{"formula": "Zr₃Co₂Cu₃", "sg": "P6̄2m, #189", "case": "-2.25% uniaxial strain parallel to [0001]", "xc": "GGA-PBEsol", "volume [Å³/atom]": 15.2}
{"formula": "fcc Ir", "xc": "LDA", "volume [Å³/atom]": 13.9, "expt.": "volume 14.15 Å³/atom (diffraction)"}
{"formula": "ordered Ba₀.₅Sr₀.₅Pb₂", "sg": "P2/m, #10", "xc": "GGA-PBEsol", "volume [Å³/atom]": 35.2}
{"formula": "Hf₃CN₂", "sg": "C2/m, #12", "xc": "PET-OMat-S (machine-learned potential)", "volume [Å³/atom]": 12.0}
{"formula": "TiCu5", "sg": "F-43m", "xc": "r²SCAN+D3(BJ)", "volume [Å³/atom]": 12.2}
{"formula": "TiAlO3", "sg": "R-3", "xc": "r²SCAN", "volume [Å³/atom]": 9.5}
{"formula": "SnCdS2", "sg": "P-3m1", "xc": "GGA-PBEsol", "volume [Å³/atom]": 22.1}
{"formula": "Na2Hg2CaBi2", "sg": "R-3m", "case": "+2% biaxial strain in the (0001) plane", "xc": "HSE", "volume [Å³/atom]": 31.1}
{"formula": "ordered AlP₀.₅As₀.₅", "sg": "R3̄m, #166", "xc": "optB88-vdW", "volume [Å³/atom]": 23.3}
{"formula": "NbRuCo₂", "sg": "Amm2, #38", "xc": "GGA-PBEsol", "volume [Å³/atom]": 12.5}
{"formula": "Fe2Ni", "sg": "P-3m1", "case": "-3% biaxial strain in the (11-20) plane", "xc": "GGA-PBEsol", "volume [Å³/atom]": 10.5}
{"formula": "InGaAl₆Sb₈", "sg": "Cm, #8", "xc": "HSE", "volume [Å³/atom]": 30.0}
{"formula": "CdAg₃", "sg": "Cmcm, #63", "xc": "GGA-PBEsol", "volume [Å³/atom]": 17.3}
{"formula": "C₂H₈N₆NiS₂", "sg": "P2₁/c, #14", "case": "under an applied pressure of 1 GPa", "xc": "rVV10", "volume [Å³/atom]": 9.6, "expt.": "C2H8N6NiS2 (P21/c) at ambient pressure: volume 10.35 Å³/atom (293 K, diffraction)"}
{"formula": "PdCo₃Au₃In₅", "sg": "P3m1, #156", "xc": "r²SCAN", "volume [Å³/atom]": 19.3}
{"formula": "Cs₂HI", "sg": "P4/mbm, #127", "case": "(001) biaxial strain, ε = +1%", "xc": "r²SCAN", "volume [Å³/atom]": 43.8}
{"formula": "Ti5Se4", "sg": "I4/m", "case": "at 5 GPa", "xc": "SOGGA", "volume [Å³/atom]": 16.5}
{"formula": "La₄Y₄SnGe₃C₂", "sg": "Amm2, #38", "xc": "r²SCAN", "volume [Å³/atom]": 26.6}
{"formula": "InCuGa₂O₄", "sg": "P6̄m2, #187", "xc": "GGA-PBEsol", "volume [Å³/atom]": 11.8}
{"formula": "W₂MoCo₃", "sg": "Pmm2, #25", "case": "(010) biaxial strain, ε = +2.4%", "xc": "GGA-PBEsol", "volume [Å³/atom]": 13.0}
{"formula": "C₄H₆Cl₁₀Ge₄", "sg": "P1̄, #2", "case": "+0.5% uniaxial strain parallel to [010]", "xc": "LDA", "volume [Å³/atom]": 17.4}
{"formula": "Co₃GeTe₂", "sg": "P6₃/mmc, #194", "xc": "rev-vdW-DF2", "volume [Å³/atom]": 17.7}
{"formula": "In2GaB2N5", "sg": "Cm", "xc": "PET-MAD-S 1.6 (machine-learned potential)", "volume [Å³/atom]": 10.1}
{"formula": "In₅AlN₄P₂", "sg": "R3, #146", "xc": "PET-OMAD-S (machine-learned potential)", "volume [Å³/atom]": 17.5}
{"formula": "ZnSnH₆", "sg": "R3̄, #148", "xc": "PET-MAD-S 1.6 (machine-learned potential)", "remark": "doubtful", "volume [Å³/atom]": 11.8}
{"formula": "TaMn₃Pd₁₂", "sg": "P4/mmm, #123", "xc": "SevenNet-0 (machine-learned potential)", "volume [Å³/atom]": 15.4}
{"formula": "AuCuAgSn", "sg": "Ama2, #40", "xc": "r²SCAN", "volume [Å³/atom]": 17.7}
{"formula": "cubic perovskite SrNbO₃", "case": "(111) biaxial strain, ε = +0.8%", "xc": "r²SCAN", "volume [Å³/atom]": 13.3, "expt.": "unstrained SrNbO3 (Pnma): volume 13.07 Å³/atom (diffraction)"}
{"formula": "ordered PtSe₁.₈Te₀.₂", "sg": "Cm, #8", "case": "-3.6% uniaxial strain parallel to [001]", "xc": "r²SCAN+D3(BJ)", "volume [Å³/atom]": 21.2}
{"formula": "Sn2SSe", "sg": "R3m", "xc": "LDA", "volume [Å³/atom]": 25.3}
{"formula": "MnN2Se2", "sg": "P-3m1", "case": "+3% biaxial strain in the (0001) plane", "xc": "r²SCAN+rVV10", "volume [Å³/atom]": 22.3}
{"formula": "HfZr3Ti3Ga", "sg": "P3m1", "xc": "PET-OMAD-S (machine-learned potential)", "volume [Å³/atom]": 19.1}